Computed values

According to PET-OMat-S (machine-learned potential), MnCoPt6 [P4/mmm] has an average volume per atom of 14.9 Å³ per atom.

According to GGA-PBEsol, PbZnS2 [R-3m] has an average volume per atom of 20.3 Å³ per atom.

At the DFT-LDA level, ordered Na0.25K0.75H [Pmmm] shows an average volume per atom of 18.8 Å³ per atom.

According to GGA-PBEsol, Au7Ag [Pmmm] (-0.75% [001] uniaxial strain) has an average volume per atom of 16.9 Å³ per atom.

Measurements on unstrained RbAuSe (Cmcm) find a volume of 31.76 Å³/atom (diffraction). At the DFT-LDA level, RbAuSe [Cmcm] ((001) plane strained biaxially by +1.5%) shows an average volume per atom of 29.8 Å³ per atom.

At the PET-MAD-S 1.6 (machine-learned potential) level, Ag2InSn [P3m1] shows an average volume per atom of 21.7 Å³ per atom.

According to r²SCAN, CaGa2 [R-3m] has an average volume per atom of 24.7 Å³ per atom.

At the PBE+D4 level, rock-salt BaO [Fm-3m] shows an average volume per atom of 21.5 Å³ per atom.